Formula; Symmetry; Theory; Calculated band gap [eV]; lab value
orthorhombic AgCsCuTaTe4; Pma2, #28; DFT (r2SCAN); 1.31; -
Ga2Se5; C2/m; hybrid DFT (HSE06); 1.86; -
monoclinic ordered Ga0.5Al1.5S3; Pc, #7; hybrid DFT (HSE06); 3.64; -
tetragonal Cd2CuGaTe4; I-4, #82; hybrid DFT (HSE06); 1.32; -
hexagonal C3InTe; P-6m2, #187; hybrid DFT (HSE06); 0.11; -
LuAgMg4S6; Fddd; DFT (r2SCAN); 2.73; -
trigonal C2Cs2Pd; P-3m1, #164; hybrid DFT (HSE06); 2.58; -
orthorhombic Cl4Na2Sn; Fmm2, #42; r²SCAN+rVV10; 2.34; -
trigonal B2O3 (boron trioxide); P3121, #152; hybrid DFT (HSE06); 8.20; B2O3 (phase not stated): band gap 9.0 eV
trigonal In4K3Na3O12Sc2; P-3m1, #164; hybrid DFT (HSE06); 3.84; -
monoclinic BiLa2NO3TeTh2; Pm, #6; hybrid DFT (HSE06); 0.86; -
MgZn2O3; Cmc21; hybrid DFT (HSE06); 3.41; MgZn2O3 (alloy, P63mc): band gap 3.99 eV (film, optical transmission)